First-principles data

In experiments on InTe (Fm-3m) at ambient pressure, the volume is 29.22 Å³/atom (diffraction). At the DFT-PBE level, InTe [Fm-3m] (at 2 GPa) shows a volume of 30.1 Å³/atom.

At the DFT-PBE level, AgPdAuIn [P3m1, No. 156] shows a volume of 21.3 Å³/atom.